Computed values

A (110)-cut slab of MnNi2Al3 (with a thickness of about 8 Å) was studied in PBEsol, where its lattice constant a equals 3.959 Å, its lattice constant b equals 9.194 Å, its mean distance to the nearest neighbour equals 2.444 Å and its height between the outermost atoms equals 6.220 Å.
NaLiZnTe2 (P3m1, trigonal) was studied in MS-B86bl, where its hole mass (harmonic mean over directions) equals 0.403 m_e.
Within r²SCAN, silver at the platinum position (Ag_Pt) in Mo5RuPtAl (Pmm2, orthorhombic) (sublattice concentration 1/4) is found to have a substitution energy of 2.19 eV.
The (1 1 0) surface of Mn4CoAl5 (P4/mmm, tetragonal) (7.8 Å thin film) was studied in PBEsol (remark: doubtful), where its spin polarisation near the Fermi level equals -9.16 %.
Neutral interstitial potassium (K_i) in Rb2KTeH (P4/mmm, tetragonal) (cell size N_atoms = 40) was studied in HSE06, where its theoretical widest gap near the Fermi level equals 3.174 eV and its theoretical gap between filled and empty levels equals 0.000 eV.
The (11-20) surface of CaIrGaAl (R3m) (17.1 Å film) was studied in BEEF-vdW, where its density of states within about 0.2 eV of the Fermi level equals 0.543 states/eV per atom.
Within N12, LiRhSe2 (P-3m1) is found to have a lowest optical phonon at the zone centre (negative if imaginary) of 180.7 cm⁻¹.
Within PBEsol, La4YCu5 (P4/mmm, tetragonal) (remark: without LO-TO splitting) is found to have a highest zone-center phonon of 148 cm-1.
Within r²SCAN, gallium at the cadmium position (Ga_Cd) in MgCdHg2Te4 (P-42m, tetragonal) (sublattice concentration 1/4) is found to have a lattice constant a of 6.556 Å, a lattice constant c of 6.527 Å, a mean distance from the doped site to its 4 nearest neighbours of 2.708 Å and a change in volume per atom of 0.187 %.
Within rVV10, a two-dimensional crystal of Ge2PtS2Te2 (C2/m, monoclinic) (1 layer thick) is found to have an electron affinity of 5.24 eV.
A (100)-cut slab of Ti2In5 (~10 Å thick, outermost In replaced by Ga) was studied in r²SCAN, where its magnetic moment equals 0.34 μB/atom.
Within r²SCAN-L, NiZn2O4 (Imma) is found to have a density of states within about 0.4 eV of the Fermi level of 0.366 states/eV per atom.
BaCa2LaAg4 (R-3m, rhombohedral) was studied in r²SCAN, where its lattice constant a equals 5.384 Å and its lattice constant c equals 26.86 Å.
Within PBEsol, the (001) surface of YRu4P2 (P42/mnm) (9.4 Å film) is found to have a surface energy of 2.53 J/m2.
Within LDA, aluminum at the gallium position (Al_Ga) in Y3NiIn2Ga3 (P31m, trigonal) (sublattice concentration 1/9) is found to have a density of states within about 0.4 eV of the Fermi level of 0.423 states/eV per atom.
Gd2B3C2 (Cmmm) was studied in HSE06, where its density of states within about 0.2 eV of the Fermi level equals 0.211 states/eV per atom, its spin polarisation near the Fermi level equals 11.05 % and its largest spin moment on one atom equals 7.057 μB.
The (1 0 0) surface of La3Co2Si2N3 (I4/mmm, tetragonal) (7.5 Å thin film) was studied in r²SCAN, where its density of states within about 0.2 eV of the Fermi level equals 0.314 states/eV per atom.
Neutral antisite gold on the titanium sublattice (Au_Ti) in TiPd4Au3 (I4/mmm, tetragonal) (cell size N_atoms = 32) was studied in HSE06, where its density of states within about 0.4 eV of the Fermi level equals 0.340 states/eV per atom.
Within r²SCAN+rVV10, Ca4As7P (Cm, monoclinic) is found to have a theoretical band gap of 0.00 eV.
Within PBEsol, palladium at the magnesium position (Pd_Mg) (site 1 of 2) in β-MgMoO4 (sublattice concentration 1/4) (remark: doubtful) is found to have a theoretical widest gap near the Fermi level of 1.255 eV. In the lab, undoped MgMoO4 (C2/m) shows a band gap of 4.97 eV (single crystal, optical absorption edge).
Within HSE06, O substituting for N (next to 2 In, 2 Sc and 2 Y) in Y2Sc3In3N8 (P-4m2) (1 in 16) is found to have a theoretical widest gap near the Fermi level of 0.942 eV and a theoretical gap between filled and empty levels of 0.000 eV.
Within vdW-DF3-opt1, the (1 1 0) surface of Li2O (Fm-3m, cubic) (11.3 Å thin film) is found to have an ionization potential of 5.16 eV.
Within PBEsol, the (1 0 0) surface of GaAlBAs3 (Imm2, orthorhombic) (3.8 Å thin film) is found to have an ionization potential of 4.91 eV.
Neutral antisite tellurium on the indium sublattice (Te_In) in KInTe2 (I4/mcm, tetragonal) (32-atom cell, μi = μi(pure element)) was studied in r²SCAN+rVV10, where its formation energy equals 2.70 eV.
Within r²SCAN+SOC, Y3Ge2Si2 (C2/m, monoclinic) is found to have a density of states within about 0.2 eV of the Fermi level of 0.418 states/eV per atom.
Within PBEsol+DMFT, neutral antisite lanthanum on the iron sublattice (La_Fe) in C15 LaFe2 (Fd-3m, cubic) (cell size N_atoms = 24) is found to have a largest lasting moment of a d shell in the paramagnet of 1.750 μB and a largest instantaneous moment of a d shell of 2.363 μB.
Within HSE06, the (11-20) surface of Sc4InGaN2 (P-6m2, hexagonal) (8.0 Å thin film) is found to have a density of states within about 0.2 eV of the Fermi level of 0.441 states/eV per atom.
Within r²SCAN, the (0 0 1) surface of Mn6Co5Pt (Immm, orthorhombic) (18.2 Å thin film) is found to have a work function of 4.31 eV.
Within r²SCAN+SOC, the (11-20) surface of Ga3AlN2P2 (R3m) (7.0 Å film) is found to have a theoretical smallest direct gap of 1.302 eV.
BaBiS2F (P4/nmm, tetragonal) was studied in vdW-DF3-opt1, where its theoretical smallest direct gap equals 0.846 eV.
MnCu4In (P63mc, hexagonal) was studied in PBEsol, where its formation energy equals 0.06 eV/atom.
CsKCd2Sb2 (P-3m1, trigonal) was studied in PBEsol+D3(BJ) (remark: doubtful: it includes the strain energy of another functional's geometry), where its formation energy equals -0.32 eV/atom.